Within HSE06@PBE, Ca3SnI8 [P3m1] is found to have a calculated direct band gap of 2.852 eV.

Within revTPSS, FeRe2CSn [P4/mmm] (remark: not the ground state) is found to have a magnetization M of 0.3 Bohr magnetons per atom.

Within SevenNet-0 (machine-learned potential), Ta2O5 [Cm] (uniaxially strained by -1.6% along [001]) is found to have a V/N of 13 Å³/atom. When unstrained Ta2O5 (Pmmm) is measured, the volume is 12.73 Å³/atom (diffraction).

Within GFN1-xTB (tight binding), CTi3O8 [P3m1] is found to have a V/N of 18 Å³/atom.

RuCoPtRh [P4mm] was studied in SevenNet-0 (machine-learned potential), where its lowest q = 0 optical phonon frequency ν_opt (minus sign if imaginary) equals 38.40 cm⁻¹.

Ba4CaO5 [I4/mmm] was studied in PBE, where its average electron effective mass equals 0.53 m_e.

Within PBE, SnSiC2 [P-4m2] (uniaxially strained by -1.6% along [100]) is found to have a c-axis lattice parameter of 4.791 angstrom, a density of 5.436 g/cc, a mean nearest-neighbour distance of 1.987 angstrom, a minimum first-shell distance around Si of 1.927 angstrom, a longest Si bond length in the first coordination shell of 1.942 angstrom and a strain averaged over the two transverse directions of 0.299 %.

ZrMoN2 [P-6m2] was studied in PET-OMAD-S (machine-learned potential), where its B0 equals 233 GPa.

MgZnO2 [P3m1] (uniaxially strained by -3% along [0001]) was studied in GW (G0W0@PBE), where its calculated direct band gap equals 3.620 eV. Experimentally, MgZnO2 (alloy, P63mc) has a band gap of 4.5 eV (film).

Within r²SCAN, 4H-SiC (under an applied pressure of 2.5 GPa) is found to have a calculated direct band gap of 3.797 eV. Measurements on SiC (cubic, F-43m) at ambient pressure find a smallest direct gap of 6.0 eV (300 K).

Within HSE06, LiAg3O2 [R-3m] (under an applied pressure of 7.5 GPa) is found to have a calculated VBM–CBM gap of 2.4 eV.

Ga3AlB2N6 [Cm] (under an applied pressure of 5 GPa) was studied in LDA, where its calculated direct band gap equals 3.007 eV.